{"compound": "LiTaTeO6", "space_group": "Imma, #74", "method": "MACE-MPA-0 (machine-learned potential)", "enthalpy of formation [eV/atom]": -2.00}
{"compound": "WC-type MoP", "system": "-2.25% biaxial strain parallel to (0001)", "method": "DFT-PBE", "frequency of the lowest Γ-point optical mode (negative values denote imaginary frequencies) [cm⁻¹]": 407.3}
{"compound": "rhombohedral Sb", "space_group": "R-3m", "system": "+1% uniaxial strain along [11-20]", "method": "DFT-PBEsol", "a [angstrom]": 4.325, "unit-cell edge length c [angstrom]": 11.02, "mass per unit volume [g/cm³]": 6.753, "average nearest-neighbor distance ⟨d_NN⟩ [angstrom]": 2.924, "shortest Sb–X distance (X in the first shell) [angstrom]": 2.924, "maximum distance from Sb to its first-shell neighbors [angstrom]": 3.300, "measured": "unstrained Sb (R-3m): a = 4.308, c = 11.274 Å (diffraction); unstrained Sb (grey, R-3m): density 6.68 g/cm³ (293 K)"}
{"compound": "R8 Si", "method": "MACE-MPA-0 (machine-learned potential)", "remark": "doubtful: this method may have relaxed the cell to another structure than the given one", "Voigt–Reuss–Hill shear modulus [GPa]": 49.93, "isotropic Young's modulus in the Voigt–Reuss–Hill (VRH) scheme [GPa]": 119.9, "relative energy (diamond lattice taken as zero) [meV atom⁻¹]": 139.6, "Poisson's ratio (Hill)": 0.201, "Vickers hardness predicted by an empirical model [GPa]": 7.540, "longitudinal wave speed c_L in a polycrystal [km s⁻¹]": 7.256, "measured": "Si (Fd-3m): shear modulus 65.97 GPa (298 K), Young's modulus 163 GPa (single crystal, listed for {111} crack plane), microindentation hardness 1150 kgf/mm², longitudinal speed of sound 8430 m/s; Si (diamond cubic, Fd-3m): Poisson's ratio 0.28 (300 K, (100) orientation)"}